barium metatantalate (BaTa2O6) (space group P-31m) by DD-r²SCANH with spin-orbit coupling -> calculated bandgap energy 7.2 eV [expt.: BaTa2O6 (orthorhombic): band gap = 4.1 eV]
lanthanum dioxymonocyanamide (La2O2(CN2)) (space group Fmmm) by r2SCAN -> crystal density 5.18 g/cm^3, energy above the lowest-energy combination of other phases 74 meV per atom, cohesive energy of the solid 6.64 eV/atom
3-fold VO beside the dopant in Mg-doped HfO2 (4 nm) on SiO2 (2.7 nm) by VASP (HSE06 single points, Freysoldt) -> binding energy 1.87 eV, memory window (MW) 2.90 V, log10 of the retention time in seconds 2.39, log10 of the erase time in seconds -3.48
cubic CeP2O7 by r2SCAN -> E_f -2.8 eV/atom
Y2RuAl (space group Fm-3m) by r2SCAN -> crystal density 5.90 g/cm^3, energy above the lowest-energy combination of other phases 144 meV per atom, cohesive energy of the solid 4.91 eV/atom, density of states at the Fermi level 0.51 per eV per atom
HF with acetic acid, 200 °C, 15000 Pa by B3LYP-D3(BJ) (remark: the pressure is the additive's, beside 1,000 Pa of HF) -> E_saddle (helper, nitride) -0.28 eV, energy of the additive-mediated transition state on the oxide surface 0.12 eV
H|Si1Ge1|H at −1.5% strain with 24.5×10¹² holes per cm² by r2SCAN -> Stark shift of the band gap -66 meV
CeNiSn (space group Pnma) by r2SCAN (remark: the magnetic order is undecided) -> magnetization M 0.0 Bohr magnetons per atom
TlBO3 (space group R-3c) by r²SCAN+rVV10 -> volume 11 Å³/atom
spinel dilithium molybdate by r2SCAN -> volume 11 Å³/atom [expt.: Li2MoO4 (R-3): volume = 13.49 Å³/atom (150 K, diffraction)]
ScNiAs (space group Pnma) by r2SCAN -> lowest antisite pair formation energy 3.59 eV
Te2SeI2 (space group R-3m) by optB86b-vdW -> volume 34 Å³/atom
TlBaOBr (space group Pmmn) by rev-vdW-DF2 -> volume 28 Å³/atom
lutetium tellurate (Lu2TeO6) (space group P321) by r2SCAN -> crystal density 8.09 g/cm^3, cohesive energy of the solid 5.86 eV/atom
HoNi2Si2 (space group I4/mmm) by r2SCAN -> E_f -0.9 eV/atom
MgZn2(CO3)3 (space group C2/c) by an optimally tuned hybrid (PBE-based, with a spin-orbit correction) -> min. direct gap minus Eg (optimally tuned hybrid DFT) 0.28 eV
PbHfF8 (space group P4/mmm) by r²SCAN+rVV10 -> volume 13 Å³/atom
InGaS3 (space group Cc) by r2SCAN -> volume 24 Å³/atom
Cu2MgO4 (space group P-1) by r²SCAN+rVV10 -> E_f -1.3 eV/atom
(11-20) Mg2AlTaO6 surface (space group R3), against: InP by r2SCAN -> ionization potential (semilocal DFT) 7.78 eV, semilocal EA 2.71 eV
CdBr2 (space group I-42d) by HSE06 -> calculated minimum direct band gap 3.74 eV [expt.: CdBr2 (R-3m): band gap = 4.5 eV]
La2Ni2GaGe3 (space group Amm2) by LDA -> magnetization M 0.0 Bohr magnetons per atom
BaLaIr4Sn4 (space group P4mm), (001) surface, another cut by PBE -> surface energy σ 0.9 J/m^2
PdV2Se6 (space group C2/m) by r²SCAN+rVV10 -> E_f -0.6 eV/atom
Rb2PdS2 (space group Immm), P-for-S substitution by the study of a defect (r²SCAN+rVV10, against HSE06's band edges) -> defect formation enthalpy at mid-gap EF under the growth conditions most favourable to the defect 1.43 eV
Ca4Mg4Fe3H22 (space group P-43m) by HSE06 -> calculated bandgap energy 3.8 eV
Tb2SnI2 (space group R-3m) by vdW-DF3-opt2 (remark: 4f levels left out) -> calculated bandgap energy 0.0 eV
Sr3YRhO6 (space group R-3c) by r2SCAN -> crystal density 5.85 g/cm^3, energy above the lowest-energy combination of other phases -56 meV per atom, cohesive energy of the solid 5.73 eV/atom
TlPb2O2Br3 (space group C2/m) by DD-r²SCANH with spin-orbit coupling -> calculated bandgap energy 3.0 eV
(211) B2 ScPt surface by PBE -> surface energy σ 1.3 J/m^2
BaNi2B2C (space group I4/mmm) by r2SCAN -> max. atomic moment 0.08 μ_B, magnetization 0.02 T, abs(P(EF)) 15 %
MgSb2Se4 (space group Fd-3m) by r²SCAN+rVV10 -> crystal density 4.95 g/cm^3, energy above the lowest-energy combination of other phases 94 meV per atom, cohesive energy of the solid 3.13 eV/atom